Simulation summary

formula  symmetry  system  functional  remark  result  lab value
Co1 Mn2 Ni12 Pt1  I4/mmm  -  DFT (PBE)  -  crystal density 9.625 g/cm3; mean nearest-neighbor separation 2.506 Å; cell parameter a 5.066 Å; lattice parameter c 14.37 Å; mean interatomic distance between cobalt and its 12 nearest neighbouring atoms 2.519 Å; mean interatomic distance between platinum and its 12 nearest neighbouring atoms 2.552 Å  -
froodite (Bi2Pd)  -  (010) surface, 8.7 Å film  r2SCAN meta-GGA  -  work function 4.28 eV  -
SiO2  C2  As substituting for O (site 3 of 5), 1 in 16  DFT (PBE)  doubtful: it includes the strain energy of another functional's geometry  substitution energy E_sub 5.63 eV  -
rutile MoO2  -  (001) surface, 5.4 Å film  r2SCAN meta-GGA  -  D(E) averaged from about 0.2 eV below to about 0.2 eV above E_F 0.228 states/eV per atom  -
O5 S3 W4  Cm  2D sheet, 1 layer  r2SCAN+rVV10  -  electron band mass 0.37 m_0  -
BaZrPCl  -  sheet  HSE06 hybrid DFT  -  theoretical VBM–CBM gap 0.68 eV  -
Mn  Im-3m  -  SCAN  doubtful  D(E) averaged from about 0.4 eV below to about 0.4 eV above E_F 1.716 states/eV per atom  -
NiPS4  C2/m  sheet, 2 layers  HSE06 hybrid DFT  -  theoretical VBM–CBM gap 0.00 eV  -
Co2FeSi  Fm-3m  -  SevenNet-l3i5 (machine-learned potential)  -  volume per atom 11.1 Å^3/atom  -
Co1 Ir1 Si2 Y1  I-4m2  (100) surface, 6.0 Å film  DFT (PBE)  -  mean nearest-neighbor separation 2.446 Å; height difference between the highest and lowest nuclei in the film 4.175 Å; shortest interatomic distance 2.274 Å  -
Cu2 O4 S1  Fddd  2D sheet, 2 layers  PBE0+D3(BJ)-ATM  -  ionization energy 6.47 eV  -
WMoGeSi3  P4mm  -  DFT (PBEsol)  -  cell parameter a 3.225 Å; lattice parameter c 7.917 Å; crystal density 8.809 g/cm3; mean nearest-neighbor separation 2.597 Å; mean interatomic distance between molybdenum and its 10 nearest neighbouring atoms 2.638 Å  -
N2 Ti1 Zr1  R-3m  neutral oxygen interstitial defect (O_i), 28-atom cell, from the pure elements  MACE-MPA-0 (machine-learned potential)  -  formation enthalpy 0.20 eV  -
Bi1 K2 O6 Ta1  Fm-3m  -  SevenNet-l3i5 (machine-learned potential)  -  ΔE_f -1.87 eV atom⁻¹  -
Co1 Ni1 Si2  Pmm2  (110) surface, 6.5 Å film  r2SCAN meta-GGA  -  D(E) averaged from about 0.2 eV below to about 0.2 eV above E_F 0.491 states/eV per atom; electron spin polarization in an energy window around E_F -7.70 %; largest atomic spin magnetic moment 0.718 Bohr magnetons  -
Br2 Cl3 Na5  C2/m  (100) surface, 18.2 Å film  HSE06@PBE  -  electron affinity (EA) 1.69 eV  -
Au2 P3  C2/m  -  HSE06 hybrid DFT  -  theoretical electronic gap between occupied and empty levels 0.100 eV  -
Co2 Fe1  P-6m2  (11-20) surface, 7.3 Å film  DFT (PBEsol)  doubtful: the cells may differ in a second way, such as a distortion that only some of them made, so their differences needn't come from the stated change  D(E) averaged from about 0.2 eV below to about 0.2 eV above E_F 0.921 states/eV per atom; electron spin polarization in an energy window around E_F -63.08 %  -
O3-type NaCrS2  R-3m  -  r2SCAN meta-GGA  -  cell parameter a 3.574 Å; lattice parameter c 19.28 Å; crystal density 3.248 g/cm3; mean nearest-neighbor separation 2.531 Å; shortest interatomic distance 2.436 Å  a = 3.53 Å (α-NaFeO2 type, hexagonal axes), density 3.3 g/cm³ (caswellsilverite, calculated from cell, X-ray)
BiSbSe2I2  Pmc21  sheet, 2 layers  PBE+D3(BJ)  -  ionization energy 6.03 eV  -
PbGe  F-43m  neutral Pb vacancy, 32-atom cell  DFT (PBE)  -  mean outward displacement of first-shell atoms from the defect site -0.874 Å; maximum atomic displacement in the host lattice 0.874 Å  -
B1 Cs1 Na2 O3  Pmmn  -  DFT (PBE)  -  cell parameter a 5.861 Å; unit-cell parameter b 6.324 Å; lattice parameter c 5.679 Å; crystal density 3.750 g/cm3; mean nearest-neighbor separation 1.912 Å; mean interatomic distance between cesium and its 24 nearest neighbouring atoms 3.379 Å  a = 6.263, b = 5.797, c = 5.601 Å (single crystal, single-crystal four-circle diffraction, on the paper's own axes)
Bi5 Sb1 Se1 Te5  P3m1  -  DFT-LDA  -  ΔE_f -0.18 eV atom⁻¹  -
Ni2MgSn  Fm-3m  (110) surface, 10.8 Å film  r2SCAN meta-GGA  -  D(E) averaged from about 0.2 eV below to about 0.2 eV above E_F 0.530 states/eV per atom  -